Calculated properties

Task: estimate the GFN1-xTB (tight binding) result for spinel MgGa2O4 (Fd-3m, no. 227).
Answer: volume 11 Å³ per atom

Task: estimate the LDA result for ScGe2SbTe5 (P3m1, no. 156) (remark: doubtful: the gap is so narrow that the bands may be inverted).
Answer: mean electron mass 0.44 electron masses

Q: What does PET-OMat-S (machine-learned potential) give for Li2IrMoO6 (R-3, no. 148)?
A: The lowest optical phonon at the zone centre (negative if imaginary) is 66.42 cm⁻¹.

Task: estimate the PBEsol result for CoCuGeSi (Pm) (+1.6% uniaxial strain along [010]).
Answer: volume 13 Å³ per atom

Q: What does HSE06@PBE give for BiSbTe3 (P3m1) (+1.5% uniaxial strain along [11-20])?
A: The computed smallest direct gap is 0.465 eV.

Task: estimate the PBE+D3 result for Ag5PS4Cl2 (Amm2, no. 38).
Answer: computed band gap 1.4 eV
When it is measured, the band gap is 2.71 eV (powder, UV-vis-NIR diffuse reflectance).

Q: What does SevenNet-l3i5 (machine-learned potential) give for CoAgCu2 (R3m, no. 160)?
A: The shear modulus (Hill average) is 41.99 GPa, the Young's modulus (Hill average) is 114.4 GPa, the elastic constant C11 is 218.2 GPa, the elastic constant C12 is 108.5 GPa, the elastic constant C13 is 85.81 GPa and the elastic constant C33 is 247.9 GPa.

Task: estimate the BLYP result for NiAs-type MgTe (P63/mmc, no. 194) (biaxially strained by -1% in the (10-10) plane).
Answer: volume 28 Å³ per atom
Experiment gives unstrained MgTe (P63mc) a volume of 33.00 Å³/atom (diffraction).

Task: estimate the revTPSS result for Hf2AuAl3 (R-3m, no. 166) (biaxially strained by +2.4% in the (11-20) plane).
Answer: computed band gap 0.0 eV

Q: What does PBEsol give for cubic SrTiO3 (Pm-3m, no. 221)?
A: The computed smallest direct gap is 2.197 eV.
As measured, SrTiO3 (Pm-3m) has a smallest direct gap of 3.74 eV (photoelectrolysis quantum efficiency).

Task: estimate the r2SCAN+D4 result for MgHgS2 (P-4m2, no. 115).
Answer: hole mass (harmonic mean over directions) 0.417 m_e

Q: What does r2SCAN give for Sn2GeSi5 (Pm, no. 6) (biaxially strained by +1.5% in the (100) plane)?
A: The longest distance from Si to its first shell of neighbours is 2.595 Å and the strain normal to the (100) plane is -0.629 %.

Task: estimate the LDA result for NaLiFe2F6 (Amm2, no. 38) (+2% strain along [001], no Poisson relaxation).
Answer: largest spin moment on one atom 3.641 μB

Q: What does r2SCAN give for MoSeTe (R3m, no. 160) (remark: doubtful: it includes the strain energy of another functional's geometry)?
A: The energy of formation is -0.5 eV per atom.

Q: What does MACE-MPA-0 (machine-learned potential) give for Cs4SnTeS3 (Cm) (Cm order with 50% unlike pairs)?
A: The energy relative to the R3m order is -1.007 meV/atom.

Q: What does rev-vdW-DF2 give for CuO (Cmce, no. 64) (biaxially strained by +1.2% in the (001) plane)?
A: The volume is 10 Å³ per atom.
Measurements on unstrained CuO (C2/c) find a volume of 10.13 Å³/atom (diffraction).